Computed values

HSE06 hybrid DFT gives In4P3Sb (Amm2) a calculated widest gap near the Fermi level of 0.600 eV and a calculated gap between filled and empty levels of 0.600 eV. HSE06 hybrid DFT gives CsCl2 (No. 2) a calculated widest gap near the Fermi level of 3.537 eV and a calculated gap between filled and empty levels of 3.537 eV. In experiments on Cu2ZnSiSe4 (wurtz-stannite, Pmn21), the band gap is 2.2 eV (300 K, indirect). CAM-B3LYP gives stannite copper zinc silicon selenide a calculated widest gap near the Fermi level of 4.284 eV and a calculated gap between filled and empty levels of 4.284 eV. HSEsol gives a neutral Se vacancy (next to 2 Ti and 1 Zr) in Zr2TiSn2Se10 (C2/m) (30-atom cell) a calculated widest gap near the Fermi level of 0.974 eV and a calculated gap between filled and empty levels of 0.105 eV. HSE06+D3(BJ) predicts that a neutral Br self-interstitial (Br_i) in Ca2HgBr6 (No. 12) (27-atom simulation cell) (remark: doubtful: a missing or small moment may come from starting with too little spin, or none) has a calculated widest gap near the Fermi level of 1.312 eV and a calculated gap between filled and empty levels of 0.000 eV. r2SCAN+rVV10 predicts that Zr incorporated on the Bi sublattice (ZrBi) in Ca2BiTaO6 (No. 148) (on 1 of 4 sublattice sites) has a calculated widest gap near the Fermi level of 2.458 eV and a calculated gap between filled and empty levels of 0.000 eV. r2SCAN+rVV10 gives Y incorporated on the Sc sublattice (YSc) in a sheet of scandium(III) selenide (on 1 of 14 sublattice sites) a calculated widest gap near the Fermi level of 1.842 eV and a calculated gap between filled and empty levels of 1.842 eV. In the lab, undoped BaZrO3 (cubic perovskite, Pm-3m) shows a band gap of 5.33 eV. HSE06 hybrid DFT predicts that Re incorporated on the Zr sublattice (ReZr) in barium zirconate (No. 140) (on 1 of 6 sublattice sites) (remark: doubtful) has a calculated widest gap near the Fermi level of 1.666 eV. r2SCANh gives Ge3Si (No. 156) a calculated widest gap near the Fermi level of 0.785 eV and a calculated gap between filled and empty levels of 0.785 eV. r2SCAN meta-GGA predicts that Hf incorporated on the vanadium sublattice (Hf_V) in VNbO4 (No. 51) (on 1 of 4 sublattice sites) has a calculated widest gap near the Fermi level of 1.797 eV and a calculated gap between filled and empty levels of 0.000 eV. HSE06 hybrid DFT predicts that a neutral vacant Cd site (VCd) (site 5 of 5) in Cd5ZnSe4Te2 (No. 8) (36-atom simulation cell) has a calculated widest gap near the Fermi level of 1.427 eV and a calculated gap between filled and empty levels of 0.000 eV. Experiment gives undoped CuSiO3 (dehydrated dioptase, R-3) a band gap of 3.52 eV (powder, 300 K, UV-VIS reflectance). evGW0@r2SCAN predicts that Sn incorporated on the Si sublattice (SnSi) in copper metasilicate (No. 51) (25% Sn-doped) (remark: not the ground state; doubtful: the step to a band edge, which was taken from another method's bands, may not hold here) has a calculated widest gap near the Fermi level of 4.108 eV and a calculated gap between filled and empty levels of 4.108 eV. HSE06 hybrid DFT predicts that P incorporated on the Se sublattice (PSe) (site 2 of 2) in Ge3Se2Te (No. 156) (on 1 of 8 sublattice sites) has a calculated widest gap near the Fermi level of 0.231 eV and a calculated gap between filled and empty levels of 0.000 eV. HSE06 hybrid DFT predicts that a neutral O vacancy (site 1 of 2) in SrW2O6 (C2/m) (27-atom cell) has a calculated widest gap near the Fermi level of 1.437 eV and a calculated gap between filled and empty levels of 1.437 eV. HISS+SOC gives a neutral vacant Se site (VSe) (site 3 of 3) in a sheet of Zr2Se3Te (24-atom simulation cell) a calculated widest gap near the Fermi level of 1.415 eV and a calculated gap between filled and empty levels of 0.154 eV. HSE06 hybrid DFT predicts that Cd7ZnTe8 (No. 156) has a calculated widest gap near the Fermi level of 1.548 eV and a calculated gap between filled and empty levels of 1.548 eV. Experimentally, undoped LuVO4 (I41/amd) has a band gap of 3.8 eV (single crystal). PBE0 predicts that Zn incorporated on the vanadium sublattice (Zn_V) in zircon-type lutetium orthovanadate (on 1 of 6 sublattice sites) has a calculated widest gap near the Fermi level of 2.175 eV, a calculated gap between filled and empty levels of 0.000 eV, a net spin moment of the cell of 3 μB and a largest spin moment on one atom of 0.616 μB. Experiment gives undoped Ga2Se3 (β, Cc) a band gap of 2.04 eV (77 K, indirect, electroabsorption). GAM predicts that P incorporated on the Ga sublattice (PGa) (site 2 of 2) in beta-gallium(III) selenide (on 1 of 12 sublattice sites) has a calculated widest gap near the Fermi level of 1.160 eV and a calculated gap between filled and empty levels of 1.160 eV. HSE06 hybrid DFT gives Nb substituting for Cd in CdIn2O4 (I41/amd) (1 in 4) a calculated widest gap near the Fermi level of 1.815 eV and a calculated gap between filled and empty levels of 0.000 eV. mTASK predicts that Zn incorporated on the Hg sublattice (ZnHg) in mercury(II) cyanamide (No. 14) (on 1 of 8 sublattice sites) has a calculated widest gap near the Fermi level of 2.795 eV and a calculated gap between filled and empty levels of 2.795 eV. HSE06 hybrid DFT predicts that I incorporated on the Te sublattice (ITe) (site 1 of 2) in YSc2In3Te6 (No. 12) (on 1 of 18 sublattice sites) has a calculated widest gap near the Fermi level of 0.326 eV and a calculated gap between filled and empty levels of 0.000 eV. RS-DDH predicts that Na2CdSnTe4 (No. 82) has a calculated widest gap near the Fermi level of 2.056 eV and a calculated gap between filled and empty levels of 2.056 eV. HSE12s gives In2PAs (Cm) a calculated widest gap near the Fermi level of 0.880 eV and a calculated gap between filled and empty levels of 0.880 eV. When undoped YTaO4 (C2/c) is measured, the optical gap is 5.0 eV (single crystal, absorption edge from Tauc plots of polarized transmittance). optPBE-vdW gives Ge incorporated on the Ta sublattice (GeTa) in M-yttrium tantalate (No. 15) (on 1 of 4 sublattice sites) a calculated widest gap near the Fermi level of 4.251 eV and a calculated gap between filled and empty levels of 0.000 eV. As measured, HgSe (F-43m) has a band gap of 0.0 eV (zero-gap material). DSH gives cinnabar-type HgSe (P3221) a calculated widest gap near the Fermi level of 1.970 eV and a calculated gap between filled and empty levels of 1.970 eV. Measurements on Sr2ZnTeO6 (C2/m) find a band gap of 4.14 eV (powder, 298 K, diffuse reflectance). PBEsol+D3(BJ) gives Sr2ZnTeO6 (No. 12) a calculated widest gap near the Fermi level of 1.713 eV and a calculated gap between filled and empty levels of 1.713 eV. PBEsol+D3(BJ) gives a neutral vacant As site (VAs) in Ca2AsH (No. 63) (32-atom simulation cell) (remark: doubtful: the moment doesn't fit the electron count, so bands are partly filled on this k-mesh) a calculated widest gap near the Fermi level of 0.455 eV and a calculated gap between filled and empty levels of 0.000 eV. In the lab, undoped GeO2 (rutile, P42/mnm) shows a band gap of 4.68 eV. PBEsol+U+SOC predicts that Co substituting for Ge in rutile GeO2 (P42/mnm) (1 in 16) (remark: doubtful) has a calculated widest gap near the Fermi level of 0.548 eV. When undoped MgTiO3 (R-3) is measured, the band gap is 3.7 eV (298 K). TPSS predicts that Cu incorporated on the Ti sublattice (CuTi) in geikielite (magnesium titanate) (No. 148) (25% Cu-doped) has a calculated widest gap near the Fermi level of 2.205 eV and a calculated gap between filled and empty levels of 0.000 eV. r2SCAN meta-GGA predicts that Na incorporated on the Sr sublattice (NaSr) (site 1 of 2) in RaSr3S4 (No. 65) (on 1 of 12 sublattice sites) has a calculated widest gap near the Fermi level of 2.816 eV and a calculated gap between filled and empty levels of 0.000 eV. HSE06 hybrid DFT gives As incorporated on the N sublattice (AsN) (site 1 of 3) in Mg2LaTaN4 (No. 31) (on 1 of 16 sublattice sites) a calculated widest gap near the Fermi level of 3.172 eV and a calculated gap between filled and empty levels of 3.172 eV. Experimentally, Sn3O4 (P21/c) has a band gap of 2.61 eV (nanostructure, diffuse reflectance). HSE12 gives Pb substituting for Sn (3-fold site) in Sn3O4 (P21/c) (1 in 12) a calculated widest gap near the Fermi level of 2.824 eV and a calculated gap between filled and empty levels of 2.824 eV.